First-principles data

KNaLiLaI6 (R3) by PBEsol → shear modulus (Hill average) 4.61 GPa, Young's modulus (Hill average) 12.42 GPa, elastic constant C11 21.33 GPa, elastic constant C12 12.70 GPa, elastic constant C13 9.61 GPa, elastic constant C33 17.53 GPa
Ti-Cu compound TiCu$_3$ (P6$_3$/mmc, hexagonal) by PBEsol (remark: without LO-TO splitting) → highest zone-center phonon frequency 263 cm⁻¹
La-Rh-Ga compound LaRh$_3$Ga$_2$ (P6/mmm, hexagonal), neutral interstitial carbon atom (C$_{\mathrm{i}}$), 36-atom cell by r²SCAN → largest shift of a host atom 0.467 Å
Ca5Ir3O12 (P-62m), Mn substituting for Ir, 1 in 6 by r²SCAN → spin polarisation near the Fermi level 17.07 %, net spin moment of the cell 0.857 μB, largest spin moment on one atom 2.722 μB
strontium platinum boride SrPt$_2$B (P3$_2$12, trigonal), boron-site gallium (Ga$_{\mathrm{B}}$), 1 in 9 by MN12-SX → density of states within about 0.4 eV of the Fermi level 0.298 states/eV per atom
Ta3NbN4 (Imm2), (100) surface, 4.4 Å film by r²SCAN → density of states within about 0.2 eV of the Fermi level 0.869 states/eV per atom
ScTi2N2 (Immm) by PET-MAD-S 1.6 (machine-learned potential) → shear modulus (Hill average) 138.3 GPa, Young's modulus (Hill average) 326.9 GPa, Poisson's ratio (Hill average) 0.182, longitudinal speed of sound in a polycrystal 8.793 km/s, transverse speed of sound in a polycrystal 5.482 km/s, elastic Debye temperature 781.7 K
La-Cu-Al compound La$_3$Cu$_2$Al$_3$ (P2$_1$/m, monoclinic), aluminum-site zinc (Zn$_{\mathrm{Al}}$) (9-fold site), 1 in 12 by r²SCAN → substitution energy 0.21 eV
BaCaBiBr (R-3m), neutral Br-on-Bi antisite, 32-atom cell by r²SCAN+D3(BJ)-ATM → theoretical widest gap near the Fermi level 1.563 eV, theoretical gap between filled and empty levels 0.000 eV
potassium gold telluride KAuTe$_2$ (P4/mbm, tetragonal), (100) surface, 4.0 Å film by WC (remark: doubtful: it includes the strain energy of another functional's geometry) → surface energy 0.15 J/m²
Nb$_2$Tl$_5$S$_4$Br$_9$ (C2/m, monoclinic), thallium-site cadmium (Cd$_{\mathrm{Tl}}$) (6-fold site), 1 in 10 by HSE06 → substitution energy 1.69 eV
Y4BiTe3 (Cmmm), neutral Bi vacancy, 32-atom cell, from the pure elements by PET-OMAD-S (machine-learned potential) → formation energy 2.72 eV
barium strontium iron selenide BaSrFe$_4$Se$_8$ (P4/m, tetragonal) by HSE06 (remark: not the ground state; doubtful: it includes the strain energy of another functional's geometry) → formation energy -0.79 eV per atom
Pt2Cu (Cmcm), (100) surface, 3.8 Å film by r²SCAN+SOC (remark: doubtful: it includes the strain energy of another functional's geometry) → surface energy 1.98 J/m²
MgAg2TiS4 (I-4), (100) surface, 5.6 Å film by PET-OMAD-S (machine-learned potential) → surface energy 0.38 J/m²
rubidium vanadium bromide RbVBr$_3$ (P6$_3$/mmc, hexagonal), (10$\bar{1}$0) surface, 6.3 Å film by r²SCAN → electron affinity 1.88 eV
Sr-Rh-Ga compound SrRh$_2$Ga$_2$ (I4/mmm, tetragonal), (100) surface, 8.6 Å film by HSE06 → theoretical band gap 0.00 eV
BaCoSO (P2$_1$/m, monoclinic), barium-site strontium (Sr$_{\mathrm{Ba}}$), 1 in 8 by r²SCAN → theoretical widest gap near the Fermi level 1.297 eV, theoretical gap between filled and empty levels 1.297 eV [experimental value: undoped BaCoSO (Cmcm): band gap 1.3 eV (single crystal, 295 K, optical conductivity from reflectance)]
Mo-Pt-Cu compound MoPt$_3$Cu$_2$ (P4/mmm, tetragonal), (101) surface, 8.0 Å film by PBEsol → theoretical band gap 0.00 eV
lanthanum cadmium aluminum sulfide La$_3$CdAlS$_7$ (P6$_3$, hexagonal), neutral interstitial lithium atom (Li$_{\mathrm{i}}$), 24-atom cell by HSE06 → theoretical widest gap near the Fermi level 3.141 eV, theoretical gap between filled and empty levels 0.000 eV
Mg$_3$BN$_3$ (P4/mmm, tetragonal), boron-site cobalt (Co$_{\mathrm{B}}$), 1 in 8 by r²SCAN (remark: doubtful: the moment doesn't fit the electron count, so bands are partly filled on this k-mesh) → net spin moment of the cell 1.26 μB, largest spin moment on one atom 1.995 μB
tantalum molybdenum nitride TaMo$_4$N$_5$ (Amm2, orthorhombic), neutral nitrogen monovacancy (V$_{\mathrm{N}}$) (site 2 of 5), 50-atom cell by r²SCAN → density of states within about 0.4 eV of the Fermi level 0.459 states/eV per atom
manganese sulfide MnS$_2$ (P$\bar{3}$m1, trigonal), 2D sheet, 1 layer by SCAN+rVV10 → ionization potential 5.98 eV
(110)-oriented chalcopyrite CdSnSb$_2$ surface, 18.4 Å film by HSE06 → electron affinity 4.22 eV